DFT results

With GGA-PBE, we obtain for CsCl-type AlPd (+1.6% uniaxial strain along [110]) an electronic density of states near the Fermi level (within about 0.2 eV) of 0.328 states/eV per atom, an elastic strain energy of 1.554 meV/atom and an axial stress under uniaxial loading (tensile positive) of 2.231 GPa.
Calculations on Co4N (tetracobalt nitride) [#221] (+1.12% shear strain between [001] and [110]) with MACE-MPA-0 (machine-learned potential) yield an elastic strain energy of 0.377 meV/atom and a shearing stress of 1.082 GPa.
Calculations on PbGe3 [#160] with PET-OMAD-S (machine-learned potential) yield a volume per atom of 27.2 Å³ per atom.
Calculations on CdHgTe2 [#187] (at 1 GPa) with RPBE yield an average Fermi velocity of 2.984 10⁵ m/s.
With GGA-PBEsol, we obtain for CaFeH3 [#221] a magnetic moment of 0.21 Bohr magnetons per atom.
With MACE-MPA-0 (machine-learned potential), we obtain for Ti6MgAlC2 [#123] a formation energy from the elements of -0.48 eV/atom.
Calculations on β-InGaO3 (-0.8% biaxial strain in the (001) plane) with PET-OMat-S (machine-learned potential) yield a volume per atom of 12.7 Å³ per atom. In experiments on unstrained InGaO3 (P63/mmc), the volume is 11.42 Å³/atom (diffraction).
With PET-OMAD-S+D3(BJ) (machine-learned potential), we obtain for β-GaAlO3 a volume per atom of 9.7 Å³ per atom.
Calculations on Sr2AsF [#123] (-2% biaxial strain in the (001) plane) with GGA-PBEsol yield a half-trace of the in-plane stress tensor (compression negative) of -3.244 GPa.
Calculations on Ge2STe [#8] (-1% biaxial strain in the (001) plane) with GLLB-SC yield a directionally averaged hole effective mass (harmonic mean) of 0.376 m0.
With GFN1-xTB (tight binding), we obtain for In2Ga3N5 [R3m] a bulk elastic modulus of 90 GPa.
Calculations on LaReFeSi2 [#74] with GGA-PBE yield a length of lattice vector a of 3.914 Å, a b lattice parameter of 4.204 Å and a unit-cell parameter c of 21.11 Å.
With GGA-PBE, we obtain for MnAg3 [#25] a magnetic moment of 1.02 Bohr magnetons per atom.
With AM05, we obtain for Sn5Pb4Si [#160] an electronic density of states near the Fermi level (within about 0.2 eV) of 0.208 states/eV per atom.
Calculations on Sn3MgO4 [#160] with rev-vdW-DF2 yield a volume per atom of 17.4 Å³ per atom.
Calculations on Mn2Fe3Ni5 [P2/m] with MEAM (force field) (remark: doubtful: it relaxed to a cell whose proportions differ from the given one's by over 8%; without LO-TO splitting) yield a highest Γ-point phonon frequency of 280 cm⁻¹.